1. ordered W₀.₇₅Mo₀.₂₅O₃ [I4mm], -1% biaxial strain in the (110) plane: r2SCAN calculated Eg 0.7 eV
2. Fe₂RuNi₂Cu [C2], spins parallel: vdW-DF2 (remark: doubtful) volume per atom 13 Å³ per atom
3. Mn₂Rh₃P [P-3m1]: r2SCAN volume per atom 14 Å³ per atom
4. Zr₃W₃C₅ [Cm], -2% biaxial strain in the (001) plane: PBEsol volume per atom 12 Å³ per atom
5. Mg2TiAl [P4/mmm]: MACE-MPA-0 (machine-learned potential) bulk modulus B0 65 GPa
6. CeSF (cerium fluorosulfide) [P4/nmm], -0.75% biaxial strain in the (001) plane: r2SCAN magnetization M 0.3 μB per atom
7. Sn2H2Cl4 [P21/c]: rVV10 volume per atom 24 Å³ per atom
8. RuI3 [R-3]: r²SCAN+rVV10 E_form -0.4 eV atom⁻¹ [lab value: RuI3 (phase not stated): formation enthalpy = -65.7 kJ/mol (298 K)]
9. Ca₂Ag₈BiSb [P-4m2]: r2SCAN E_form -0.2 eV atom⁻¹
10. Zn₂GaPN₄ [I-4]: optB88-vdW volume per atom 11 Å³ per atom
11. cinnabar mercury telluride: PBEsol volume per atom 30 Å³ per atom [lab value: HgTe (F-43m): volume = 33.85 Å³/atom (diffraction)]
12. PbCoF₄ [C2/m]: LAK (remark: doubtful) harmonic average of the effective mass of holes over crystal directions 4.407 m_e
13. KVN₂ [Fd-3m]: DD-r²SCANH calculated smallest valence-to-conduction band gap at the same k-point 1.022 eV
14. Mg₄Zn₂S₃Te₃ [P3m1]: AM05 (remark: doubtful: it includes the strain energy of another functional's geometry) E_form -0.8 eV atom⁻¹
15. RbBr₃ (rubidium tribromide) [R-3m]: WC volume per atom 49 Å³ per atom
16. PtCoNi₁₄ [Amm2]: HSE06 calculated Eg 0.0 eV
17. BNH₅Br [Cmc2₁]: HSE06+D3 unit cell dimension a 6.831 Å, b 6.177 Å, lattice parameter c 8.345 Å, calculated density 2.071 g/cm^3, average nearest-neighbor distance 1.220 Å
18. Rb₃NbSe₂Te₂ [Fmm2]: r2SCAN volume per atom 41 Å³ per atom
19. HfNb₆C₂N₅ [Imm2]: r2SCAN volume per atom 11 Å³ per atom
20. HfZrTiN₃ [P2₁/m]: LDA (remark: doubtful: it includes the strain energy of another functional's geometry) configurational energy (P2/m ordering taken as zero) -4.570 meV per atom
21. WPbO₄ [P2₁3], on the lattice of WSnO4: r²SCAN+rVV10 CBM effective mass 2.97 m_e
22. Fe₃Sn [Pm-3n]: r2SCAN calculated density 8.413 g/cm^3, average nearest-neighbor distance 2.489 Å, unit cell dimension a 4.835 Å, ⟨dNN⟩ (Sn site, 12-fold coordination) 2.703 Å
23. CoTiAl₆ [P-6m2]: SCAN density of electronic states g(E) within roughly 0.2 eV on either side of the Fermi level 0.396 states/eV per atom
24. MgZnPt₃Si [R3m]: PBEsol (remark: doubtful) density of electronic states g(E) within roughly 0.2 eV on either side of the Fermi level 0.188 states/eV per atom